Computed values

WTeBr4 in I4 by r2SCAN+rVV10 => formation energy -0.39 eV/atom
Cu2ThTe3 in Cmcm by r2SCAN+rVV10 => formation energy -0.63 eV/atom
Sr3Li4Ge2N6 in C2/m by DFT-r2SCAN => formation energy -0.73 eV/atom
PtAgTe3 in R3m by optB86b-vdW => formation energy -0.16 eV/atom
RbB5C in Pmc21 by DFT-r2SCAN => formation energy -0.10 eV/atom
BiRbSbF7 in Pmn21 by DFT-r2SCAN => formation energy -2.65 eV/atom
BiCa in Pm-3m by DFT-r2SCAN => formation energy -0.80 eV/atom
NbRu3H in Pm-3m by DFT-r2SCAN => formation energy -0.17 eV/atom
SnTe2O6 in P21 by DFT-r2SCAN => formation energy -1.31 eV/atom
Rh2HfLi in Fm-3m by DFT-r2SCAN => formation energy -0.74 eV/atom
Al3MgTe4I in P3m1 by r2SCAN+rVV10 => formation energy -0.65 eV/atom
PaTlO4 in R-3m by DFT-r2SCAN => formation energy -2.55 eV/atom
Ga3ZnTc5Si6 in P1 by DFT-r2SCAN => formation energy -0.47 eV/atom
CaS2C2N2 in C2/c by DFT-r2SCAN => formation energy -0.52 eV/atom
TaBO4 in I41/a by DFT-r2SCAN => formation energy -2.72 eV/atom
Tl6Sr7Br2 in I4/mmm by DFT-r2SCAN => formation energy -0.86 eV/atom
ZrNI in P42/nmc by r2SCAN+rVV10 => formation energy -1.64 eV/atom
MgSrSbH in P3m1 by DFT-HSE06 => formation energy -0.76 eV/atom
BiAgNa2 in Cmcm by DFT-r2SCAN => formation energy -0.36 eV/atom
BaC2O2N2 in R-3 by r2SCAN+rVV10 => formation energy -1.41 eV/atom
PtGa in P63/mmc by DFT-r2SCAN => formation energy -0.71 eV/atom; vs experimental value: PtGa (P213): formation enthalpy = -115 kJ/mol, or -0.594 eV per atom (give or take 0.024, by direct synthesis calorimetry)
LiVO2 in I41/amd by r2SCAN+U => formation energy -2.46 eV/atom
Mg3Li4O in P-3m1 by DFT-r2SCAN => formation energy -0.64 eV/atom
C15 Zn2Zr by DFT-PBEsol => formation energy -0.33 eV/atom; vs experimental value: formation enthalpy = -148 kJ/mol, or -0.512 eV/atom (298 K)